Compound  Space group  System  experiment  Method  Remark  Result
In2HfSe3  P21/m  -  -  vdW-DF2  -  theoretical smallest direct gap 0.213 eV
Ba3Fe3Si2TaO14  P321  120° magnetic order  -  PBEsol+U  -  theoretical smallest direct gap 2.609 eV
In2PbCl2Br2  C2/m  (001)-plane biaxial strain: -1.2%  -  MS1  -  theoretical smallest direct gap 2.077 eV
Sr3TaN3  Cmcm  -  -  vdW-DF2  -  theoretical smallest direct gap 1.234 eV
GeBi2S2Te2  Pmm2  at 0.5 GPa  -  GAM  doubtful: the gap is so narrow that the bands may be crossed or inverted  theoretical smallest direct gap 0.144 eV
Al5InSb2As4  P3m1  -  -  DD-RSH-CAM  -  theoretical smallest direct gap 1.123 eV; median energy of the optical transitions 4.498 eV
CaZrO3 (calcium zirconate)  R-3c  keeping the SrZrO3 lattice  -  HSE12s  -  theoretical smallest direct gap 5.595 eV
C10H3Br2Cl2IN2  P1  pressure: 2 GPa  -  LDA  -  theoretical smallest direct gap 2.887 eV
TiSn2Se6  -  ultrathin sheet, isotropic in-plane strain of +4%  -  PBEsol  -  theoretical smallest direct gap 0.461 eV
CuCd2ScTe4  I-42m  -  -  HSE03  -  theoretical smallest direct gap 2.046 eV; hole mass (harmonic mean over directions) 3.407 m_e
ferroelectric orthorhombic hafnium oxide  -  -  HfO2 (monoclinic, P21/c): smallest direct gap = 5.61 eV (powder, 300 K, diffuse reflectance)  B1WC  -  theoretical smallest direct gap 6.058 eV
SrPd4O8  R-3m  -  -  HISS+SOC  doubtful  theoretical smallest direct gap 1.021 eV